Calculated properties

We ran DFT-PBE on In₃Au (space group Fm3̄m) (remark: without LO-TO splitting) and found that its top zone-centre optical mode is 101 cm^-1.

We ran PET-OMat-S (machine-learned potential) on In₂Ga₅As₂Sb₅ (space group Cm) (remark: without LO-TO splitting) and found that its top zone-centre optical mode is 224 cm^-1.

When α-PbO (space group P4/nmm) (+2.25% (001) biaxial strain, out-of-plane dimension fixed) is calculated with DFT (LDA) (remark: without LO-TO splitting), the top zone-centre optical mode is 381 cm^-1.

We ran MACE-MPA-0 (machine-learned potential) on Ba3HfSn2O9 (space group P4/mmm) (remark: without LO-TO splitting) and found that its top zone-centre optical mode is 667 cm^-1.

We ran DFT-r2SCAN on corderoite (Hg3S2Cl2) (space group I213) (at 2 GPa) (remark: without LO-TO splitting) and found that its top zone-centre optical mode is 314 cm^-1.

When α′-Ag₃In (pressurized to 20 GPa) is calculated with CHGNet 0.3.0 (machine-learned potential) (remark: without LO-TO splitting), the top zone-centre optical mode is 205 cm^-1.

When Sb₂Te₃ (space group R3̄m) ((0001) plane strained biaxially by -1.5%) is calculated with PBE+D3(BJ) (remark: without LO-TO splitting), the top zone-centre optical mode is 172 cm^-1. In experiments on unstrained Sb2Te3 (rhombohedral, R-3m), the highest zone-centre phonon is 165 cm⁻¹ (Raman spectroscopy).

We ran MACE-MPA-0 (machine-learned potential) on Ni2CuSn (space group Pmm2) (remark: without LO-TO splitting) and found that its top zone-centre optical mode is 220 cm^-1.

We ran SevenNet-l3i5 (machine-learned potential) on ScSbTe₃ (space group Immm) (remark: without LO-TO splitting) and found that its top zone-centre optical mode is 194 cm^-1.

When AlB2-type YB₂ ([112̄0] axis strained uniaxially by -1%) is calculated with PET-MAD-S 1.6 (machine-learned potential) (remark: without LO-TO splitting), the top zone-centre optical mode is 605 cm^-1.

We ran DFT (LDA) on 4H-GeC (space group P63mc) (-1% biaxial strain in the (0001) plane) (remark: without LO-TO splitting) and found that its top zone-centre optical mode is 802 cm^-1.

When CaF2-type CoSi₂ is calculated with DFT-PBE (remark: without LO-TO splitting), the top zone-centre optical mode is 332 cm^-1.

When LaCuOS (space group P4/nmm) ((001) plane strained biaxially by -1%) is calculated with DFT-PBEsol (remark: without LO-TO splitting), the top zone-centre optical mode is 474 cm^-1.

When Ga₆As (space group R3̄m) is calculated with PET-OMAD-S (machine-learned potential) (remark: without LO-TO splitting), the top zone-centre optical mode is 275 cm^-1.

When ordered NaMg₀.₅Zn₀.₅As (space group P4̄m2) ((001) plane strained biaxially by +1%) is calculated with DFT-PBEsol (remark: without LO-TO splitting), the top zone-centre optical mode is 301 cm^-1.

When ordered Hf₀.₅Zr₀.₅Se₂ (space group I4̄m2) (pressurized to 4.5 GPa) is calculated with DFT-PBE (remark: without LO-TO splitting), the top zone-centre optical mode is 222 cm^-1.

We ran DFT-PBEsol on bromellite (BeO) (+3.38% shear, axes [0001] and [112̄0]) (remark: without LO-TO splitting) and found that its top zone-centre optical mode is 873 cm^-1. Experimentally, unstrained BeO (bromellite, P63mc) has a highest zone-centre phonon of 1097 cm⁻¹ (Raman).

When MoSTe (space group R3m) is calculated with PET-OMAD-S+D3(BJ) (machine-learned potential) (remark: without LO-TO splitting), the top zone-centre optical mode is 414 cm^-1.

When TaSiAs (space group P4/nmm) is calculated with DFT-r2SCAN (remark: without LO-TO splitting), the top zone-centre optical mode is 418 cm^-1. Measurements on TaSiAs (P4/nmm) find a highest zone-centre phonon of 420 cm⁻¹ (nanostructure, Raman).

We ran PET-OMat-S (machine-learned potential) on epsilon-FeSi (remark: without LO-TO splitting) and found that its top zone-centre optical mode is 468 cm^-1. In the lab, FeSi (P213) shows a highest zone-centre phonon of 436 cm⁻¹ (cubic B20, Raman scattering).

We ran PET-OMAD-S+D3(BJ) (machine-learned potential) on CuAu-ordered Ga2SbAs (space group P-4m2) (+0.75% biaxial strain in the (100) plane) (remark: without LO-TO splitting) and found that its top zone-centre optical mode is 246 cm^-1.

When InBN₂ (space group R3m) is calculated with PET-OMAD-S (machine-learned potential) (remark: without LO-TO splitting), the top zone-centre optical mode is 1148 cm^-1.

We ran MACE-MPA-0+D3(BJ) (machine-learned potential) on a nanosheet of WS₂ (remark: without LO-TO splitting) and found that its top zone-centre optical mode is 428 cm^-1.

When NaBeSb (space group P6₃/mmc) is calculated with SevenNet-0+D3(BJ) (machine-learned potential) (remark: without LO-TO splitting), the top zone-centre optical mode is 396 cm^-1.